When an interstitial N atom in tetragonal MgHgSi₂As₄ (I4̄, no. 82) is calculated with the study of a defect (r2SCAN, against HSE06's band edges), the defect formation energy (DFE) with E_F at the center of the band gap, under defect-favoring growth conditions is 3.34 eV and the interstitial formation energy at mid-gap (elemental reference) is 1.28 eV.

We ran r2SCAN meta-GGA on tetragonal CrHf₇Zr₈O₃₂ (I4̄2m, no. 121) and found that its heat of formation is -3.62 eV/atom.

When hexagonal Ir₆Sn₅B₂ (P6̄2m, no. 189) is calculated with r2SCAN meta-GGA, the K_0 is 193 GPa.

We ran r2SCAN meta-GGA on half-Heusler MgPdSb and found that its volumetric mass density is 6.72 g/cm³, its decomposition energy (negative if stable) is -52 meV atom⁻¹, its cohesive energy per atom is 3.45 eV/atom and its N(E_F) is 0.40 per eV per atom.

When cubic K₃₀NaCuF₃₂ (Pm3̄m, no. 221) (ISPIN = 1) is calculated with PBE0, the theoretical bandgap is 4.94 eV.

When orthorhombic CsMoO₂F₃ (Imma, no. 74) is calculated with r2SCAN+rVV10, the volumetric mass density is 4.27 g/cm³, the decomposition energy (negative if stable) is -28 meV atom⁻¹ and the cohesive energy per atom is 4.90 eV/atom. Measurements on CsMoO2F3 (phase not stated) find a density of 4.21 g/cm³ (X-ray density, powder X-ray diffraction).

When the (210) surface of ZrTaN (P4/nmm) is calculated with DFT (PBEsol), the electron work function is 3.43 eV.

We ran r2SCAN meta-GGA on cubic AcGaO₃ (Pm3̄m, no. 221) and found that its mean atomic volume is 12.3 Å3/atom.

We ran r2SCAN+rVV10 on Cs2LiVO4 (Cmc21) and found that its mean atomic volume is 18.4 Å3/atom. Experimentally, Cs2LiVO4 (Cmc21) has a volume of 19.02 Å³/atom (diffraction).

When tetragonal YZr₂Ga (P4/mmm, no. 123) is calculated with r2SCAN+rVV10, the shear modulus is 44 GPa and the modulus of elasticity in tension is 112 GPa.

We ran r2SCAN meta-GGA on cubic Cu₃AsSe₄ (P4̄3m, no. 215) and found that its volumetric mass density is 5.63 g/cm³, its decomposition energy (negative if stable) is 9 meV atom⁻¹, its cohesive energy per atom is 3.27 eV/atom and its N(E_F) is 0.32 per eV per atom. In the lab, Cu3AsSe4 (sphalerite) shows a density of 5.61 g/cm³ (experimental).

We ran r2SCAN meta-GGA on orthorhombic HgZn₃Te₄ (Pmn2₁, no. 31) and found that its volumetric mass density is 6.26 g/cm³, its decomposition energy (negative if stable) is 10 meV atom⁻¹ and its cohesive energy per atom is 2.21 eV/atom.